DFT results

rhombohedral Bi by PBE (remark: doubtful) → density of states within about 0.4 eV of the Fermi level 0.201 states/eV per atom
Sb2O3 [P-3m1, #164] by r²SCAN → volume 14.0 Å³/atom; vs measured: Sb2O3 (Fd-3m): volume = 17.17 Å³/atom (diffraction)
ordered HfS0.25Se1.75 [P3m1, #156], -1% biaxial strain in the (0001) plane by rev-vdW-DF2 → energy relative to the unstrained cell 2.328 meV/atom, mean in-plane stress, positive in tension -1.458 GPa
Ga3V3N8 [P-6, #174] by PBEsol → volume 12.8 Å³/atom
HfTiSi2C4 [P3m1, #156], +3% biaxial strain in the (0001) plane, other dimensions held by PBE → mean distance to the nearest neighbour 1.993 Å, shortest distance from Si to its first shell of neighbours 1.920 Å, longest distance from Si to its first shell of neighbours 2.026 Å
Al2InGaO6 [R3] by rSCAN (remark: doubtful: it includes the strain energy of another functional's geometry) → energy of formation -2.58 eV/atom
MgCrFeO4 [C2/c, #15] by PBE+U → net moment 0.00 μB/atom
RuCoPdSi6 [Imm2, #44] by PET-OMat-S (machine-learned potential) (remark: without LO-TO splitting) → top optical phonon 419 cm-1
K2TeBrF6 [Fm-3m, #225] by WC (remark: doubtful: it includes the strain energy of another functional's geometry) → energy of formation -2.02 eV/atom
ordered ZrSb1.25P0.75 [Pm, #6] by LDA → calculated band gap 0.00 eV
Ce3Tl [Pm-3m] by PBEsol → net moment 0.58 μB/atom
WGeSi [I4mm, #107] by SCAN → density of states within about 0.2 eV of the Fermi level 0.115 states/eV per atom
PbSe, two-dimensional (2D) nanosheet, on the lattice of SnSe by HSE06 → calculated smallest direct gap 1.546 eV
Li2ClI [R-3m], -2.4% biaxial strain in the (10-10) plane by GW (G0W0 from PBE) → calculated band gap 5.14 eV
ScYGaN3 [P3m1, #156] by PBE → mean electron mass 0.37 m_e
NaLiSc2S4 [P4/mmm] by PBE → energy of formation -1.61 eV/atom
WTiO4 [I-4m2, #119], +3% biaxial strain in the (001) plane, other dimensions held by rSCAN → density of states within about 0.2 eV of the Fermi level 0.431 states/eV per atom, energy relative to the unstrained cell 39.66 meV/atom, mean in-plane stress, positive in tension 18.48 GPa
Mg3H4O5 [P-3m1, #164], -1% uniaxial strain along [1-100] by r2SCAN+D3(BJ) → calculated band gap 4.92 eV
ordered Mg0.2Cd0.8O [P63mc, #186], +1.2% shear strain between [11-20] and [0001] by PBEsol → energy relative to the unstrained cell 0.124 meV/atom, shear stress 0.212 GPa
SrMgHfTiO6 [Pmmm, #47] by MACE-MPA-0 (machine-learned potential) (remark: without LO-TO splitting) → top optical phonon 837 cm-1
lonsdaleite Si by GFN1-xTB (tight binding) → volume 22.0 Å³/atom; vs measured: Si (Fd-3m): volume = 20.02 Å³/atom (298 K, diffraction)
TiCo4Al8 [I4/mmm, #139] by SevenNet-0 (machine-learned potential) → bulk modulus 132 GPa
NaPb [Pm-3m, #221] by PET-MAD-S 1.6 (machine-learned potential) → energy of formation -0.22 eV/atom; vs measured: NaPb (I41/acd): formation enthalpy = -45.9 kJ/mol, or -0.238 eV/atom (298 K)
cubic Ag2O [Pn-3m], -1.6% biaxial strain in the (001) plane by MACE-MPA-0+D3(BJ) (machine-learned potential) → energy relative to the unstrained cell 0.180 meV/atom, mean in-plane stress, positive in tension -0.102 GPa
ordered Ge0.875Si0.125 [Cmm2, #35], +2% biaxial strain in the (001) plane, other dimensions held by PBEsol → energy relative to the unstrained cell 9.408 meV/atom, mean in-plane stress, positive in tension 3.191 GPa
CaCu5 [P6/mmm, #191] by LAK → density of states within about 0.2 eV of the Fermi level 0.410 states/eV per atom
Ba4WMn3O12 [Im-3m] by PBE+U → lattice constant a 8.114 Å
InAlO3 [C2/m, #12], +3% uniaxial strain along [001] by PBEsol → volume 12.0 Å³/atom
Cs2TeSe2 [Cmc21, #36], +1.6% uniaxial strain along [010], other dimensions held by PBE → mean electron mass 0.54 m_e
AlCu [R-3m, #166], -1.2% uniaxial strain along [0001] by PBEsol → lowest optical phonon at the zone centre (negative if imaginary) 177.5 cm⁻¹
BiInTe3, two-dimensional (2D) nanosheet by LDA → lattice constant a 4.243 Å, lattice constant b 7.335 Å, mean distance to the nearest neighbour 2.941 Å, height between the outermost atoms 7.283 Å
Eu2Bi2O5 [P21/c, #14] by PBE+U → largest spin moment on one atom 6.720 μB